Simulation summary

Q: What does HSE06 give for Ge substituting for Sn in A15 V3Sn (space group Pm-3n) (1 in 8)?
A: The average DOS within approximately ±0.4 eV of the Fermi level is 0.847 states/eV per atom.

Task: estimate the r²SCAN result for orthorhombic In<sub>6</sub>O<sub>8</sub>TaV (space group Pmm2, orthorhombic).
Answer: ΔH<sub>f</sub> -1.71 eV atom⁻¹

Q: What does rVV10 give for a 2D slab of monoclinic Mo<sub>2</sub>STe<sub>3</sub> (space group C2/m, monoclinic) (2 layers)?
A: The E<sub>vac</sub> − E<sub>VBM</sub> is 4.43 eV.

Task: estimate the r²SCAN result for Pb replacing Mg in tetragonal MgPt<sub>2</sub> (space group I4<sub>1</sub>/amd, tetragonal) (1 in 8).
Answer: average DOS within approximately ±0.4 eV of the Fermi level 0.404 states/eV per atom

Q: What does r²SCAN give for BaAgBiTe3 (space group P21/m) (remark: doubtful)?
A: The directionally averaged hole effective mass (harmonic mean) is 0.679 m₀.

Task: estimate the rVV10 result for a 2D slab of monoclinic Mo<sub>3</sub>S<sub>9</sub>SeW<sub>2</sub> (space group Cm, monoclinic) (1 layer).
Answer: cleaving energy 0.46 J/m2

Q: What does r²SCAN give for the (100) surface of Ti4MoIr3 (space group I4/mmm) (4.4 Å film)?
A: The average nearest-neighbor distance ⟨d<sub>NN</sub>⟩ is 2.546 Å, the vertical distance between the film's topmost and bottommost nuclei is 2.206 Å and the min. internuclear distance is 2.530 Å.

Q: What does r²SCAN give for a (110)-oriented tetragonal Ir<sub>2</sub>RuW<sub>3</sub> surface (space group P4/mmm, tetragonal) (7.8 Å film)?
A: The average DOS within approximately ±0.2 eV of the Fermi level is 0.967 states/eV per atom.

Task: estimate the LAK result for a (110)-oriented tetragonal niobium nitride surface (space group I4<sub>1</sub>md, tetragonal) (7.1 Å film).
Answer: E<sub>vac</sub> − E<sub>VBM</sub> 2.81 eV

Task: estimate the LDA result for the (11-20) surface of Ga3Al2P2Sb3 (space group R3m) (8.3 Å film).
Answer: E<sub>vac</sub> − E<sub>VBM</sub> 5.06 eV

Task: estimate the LDA result for L12 MnPt3 (space group Pm-3m).
Answer: average DOS within approximately ±0.4 eV of the Fermi level 0.913 states/eV per atom, spin polarization ratio near the Fermi energy 44.12 % and largest local spin magnetic moment μ<sub>spin</sub> 3.604 μ_B
When MnPt3 (Pm-3m) is measured, the ordered moment is 3.6 μB (for Mn, 77 K, neutron diffraction with magnetization).

Task: estimate the r²SCAN result for Al2Ga4N2P3As (space group P1) (remark: doubtful: the gap is so narrow that the bands may be inverted).
Answer: directionally averaged hole effective mass (harmonic mean) 0.264 m₀

Task: estimate the r²SCAN result for a (001)-oriented tetragonal ScTeZr surface (space group P4/nmm, tetragonal) (7.9 Å film).
Answer: work function Φ 2.73 eV

Task: estimate the PBEsol result for Ni replacing Pt in tetragonal Ga<sub>4</sub>PtRu<sub>2</sub> (space group I4/mmm, tetragonal) (1 in 4).
Answer: average DOS within approximately ±0.4 eV of the Fermi level 0.394 states/eV per atom

Task: estimate the PBEsol result for a neutral Ta vacancy defect in trigonal NbTaTi (space group P3m1, trigonal) (27-atom cell).
Answer: average DOS within approximately ±0.4 eV of the Fermi level 1.435 states/eV per atom

Task: estimate the LDA result for a 2D slab of monoclinic Bi<sub>2</sub>SSb<sub>2</sub>Te<sub>5</sub> (space group Cm, monoclinic) (2 layers).
Answer: E<sub>vac</sub> − E<sub>CBM</sub> 4.74 eV